DFT results

## Ge4Si3C (space group P3m1)
optB88-vdW results
average volume per atom: 20 Å³/atom

## rhombohedral Bi2RuFeO6 (space group R3), -3% biaxial strain in the (11-20) plane
SevenNet-0 (machine-learned potential) results
average volume per atom: 13 Å³/atom

## hcp palladium (space group P63/mmc), -2% biaxial strain in the (10-10) plane
GFN1-xTB (tight binding) results
average volume per atom: 16 Å³/atom
observed: unstrained Pd (Fm-3m): volume 14.71 Å³/atom (diffraction)

## L12 Ni3Ge (space group Pm-3m)
SCAN results
average volume per atom: 11 Å³/atom